DFT results

With DFT-r2SCAN, we obtain for magnesium cadmium sulfide (MgCdS2) in P-4m2 a cell length a of 4.086 Å, a length of lattice vector c of 5.739 Å, a theoretical density of 3.481 g/cm^3, a mean nearest-neighbour distance of 2.474 Å and a shortest interatomic distance involving Cd of 2.545 Å.
Calculations on SrMgZn2Si2 in P-3m1 with DFT-PBEsol yield a cell length a of 4.208 Å, a length of lattice vector c of 7.619 Å, a theoretical density of 4.247 g/cm^3 and a mean nearest-neighbour distance of 2.635 Å.
Calculations on Al5AsSb4 in Imm2 (at 2 GPa) with DFT-r2SCAN yield a cell length a of 4.257 Å, a length of lattice vector b of 21.30 Å, a length of lattice vector c of 6.006 Å, a theoretical density of 4.250 g/cm^3, a mean nearest-neighbour distance of 2.567 Å and a shortest Sb–X distance (X in the first shell) of 2.631 Å.
Calculations on S2Sc2Te in Immm (+3% biaxial strain in the (100) plane) with DFT-r2SCAN yield a cell length a of 3.855 Å, a length of lattice vector b of 5.245 Å, a length of lattice vector c of 13.01 Å, a theoretical density of 3.555 g/cm^3, a mean nearest-neighbour distance of 2.637 Å and a shortest S–X distance (X in the first shell) of 2.562 Å.
With DFT-HSE06, we obtain for lithium copper titanium telluride (LiCu3TiTe4) in P-43m a cell length a of 6.123 Å, a theoretical density of 5.468 g/cm^3 and a mean nearest-neighbour distance of 2.618 Å. Measurements on it find a = 5.983 Å (single crystal, 293 K, single-crystal X-ray diffraction).
Calculations on NaCl-type gallium telluride (-2% uniaxial strain along [111]) with DFT-r2SCAN yield a cell length a of 5.847 Å, a theoretical density of 6.561 g/cm^3, a mean nearest-neighbour distance of 2.923 Å, a shortest Ga–X distance (X in the first shell) of 2.923 Å, a longest Ga–neighbour distance in the first coordination sphere of 2.923 Å and a mean transverse normal strain of 0.633 %. When unstrained GaTe (monoclinic, C2/m) is measured, the density is 5.44 g/cm³.
With DFT-HSE06, we obtain for HgMg3S2Se2 in Pmm2 a cell length a of 4.162 Å, a length of lattice vector b of 4.168 Å, a length of lattice vector c of 11.63 Å, a theoretical density of 4.077 g/cm^3 and a mean nearest-neighbour distance of 2.507 Å.
With r2SCAN+D3(BJ), we obtain for vanadium molybdenum niobium sulfide (VMoNbS6) in Cm (+1% biaxial strain in the (001) plane) a cell length a of 16.89 Å, a length of lattice vector b of 3.256 Å, a length of lattice vector c of 6.265 Å, a theoretical density of 4.372 g/cm^3, a mean nearest-neighbour distance of 2.380 Å and a shortest Nb–X distance (X in the first shell) of 2.442 Å.
With DFT-r2SCAN, we obtain for YVOSe2 in C2/m (at 2.5 GPa) a cell length a of 11.51 Å, a length of lattice vector b of 3.661 Å, a length of lattice vector c of 8.329 Å, a theoretical density of 5.943 g/cm^3, a mean nearest-neighbour distance of 2.317 Å and a shortest V–X distance (X in the first shell) of 1.993 Å.
Calculations on Be2STe in I-42d (+2.4% biaxial strain in the (001) plane) with DFT-r2SCAN yield a cell length a of 5.392 Å, a length of lattice vector c of 10.29 Å, a theoretical density of 3.943 g/cm^3, a mean nearest-neighbour distance of 2.237 Å, a shortest S–X distance (X in the first shell) of 2.165 Å and a longest S–neighbour distance in the first coordination sphere of 2.165 Å.
Calculations on foordite (tin niobate) with DFT-r2SCAN yield a cell length a of 17.17 Å, a length of lattice vector b of 4.891 Å, a length of lattice vector c of 5.587 Å, a theoretical density of 5.673 g/cm^3, a mean nearest-neighbour distance of 1.910 Å and a lattice parameter β (conventional cell) of 91.42 deg. In experiments on SnNb2O6 (C2/c), a = 17.12 Å (film, 20 nm, X-ray diffraction, on the paper's own axes).
With r2SCAN+D3(BJ), we obtain for S4Se2Sn2Zr in P3m1 a cell length a of 3.710 Å, a length of lattice vector c of 18.02 Å, a theoretical density of 4.753 g/cm^3, a mean nearest-neighbour distance of 2.600 Å, a shortest Se–X distance (X in the first shell) of 2.676 Å and a longest Se–neighbour distance in the first coordination sphere of 2.690 Å.
With DFT-r2SCAN, we obtain for hafnium ruthenium boride (HfRu2B2) in I4/mmm (at 12 GPa) a cell length a of 3.677 Å, a length of lattice vector c of 8.519 Å, a theoretical density of 11.60 g/cm^3, a mean nearest-neighbour distance of 2.160 Å, a shortest Hf–X distance (X in the first shell) of 2.754 Å and a longest Hf–neighbour distance in the first coordination sphere of 2.814 Å.
Calculations on PbSeSnTe in R-3m with DFT-PBEsol yield a cell length a of 4.381 Å, a length of lattice vector c of 42.89 Å, a theoretical density of 7.440 g/cm^3 and a mean nearest-neighbour distance of 3.056 Å.
With DFT-r2SCAN, we obtain for AsGa2Sb in Cm a cell length a of 13.81 Å, a length of lattice vector b of 4.176 Å, a length of lattice vector c of 7.231 Å, a theoretical density of 5.436 g/cm^3, a mean nearest-neighbour distance of 2.507 Å and a lattice parameter β (conventional cell) of 100.1 deg.
Calculations on GeLi2MgTe4 in I-4 with DFT-PBEsol yield a cell length a of 6.408 Å, a length of lattice vector c of 11.95 Å, a theoretical density of 4.203 g/cm^3 and a mean nearest-neighbour distance of 2.656 Å.